DFT results

[PBE+D3(BJ)] ZrTi2SnTe8 (space group C2/m, #12), -2.25% uniaxial strain along [010]: V/N = 27.9 Å³/atom
[r²SCAN+rVV10] YGePI2 (space group P-6m2, #187), at 6 GPa: V/N = 32.6 Å³/atom
[PBE] Ti4Si3Ge (space group P2/m, #10): V/N = 15.1 Å³/atom
[spline MEAM (force field)] W (space group Im-3m), -1% biaxial strain in the (001) plane: V/N = 16.0 Å³/atom [expt.: unstrained W (Im-3m): volume 15.85 Å³/atom (diffraction)]
[PBE] CaMn2Sb2 (space group P-3m1), at 6 GPa: V/N = 22.9 Å³/atom
[PET-MAD-S 1.6+D3(BJ) (machine-learned potential)] Mo4S5Se3 (space group Pm, #6), -0.8% biaxial strain in the (001) plane: V/N = 18.7 Å³/atom
[r²SCAN+rVV10] SnSi5 (space group P21/m, #11), +2% biaxial strain in the (001) plane: V/N = 22.8 Å³/atom
[optB88-vdW] HfZrGe2O8 (space group I-4, #82): V/N = 10.7 Å³/atom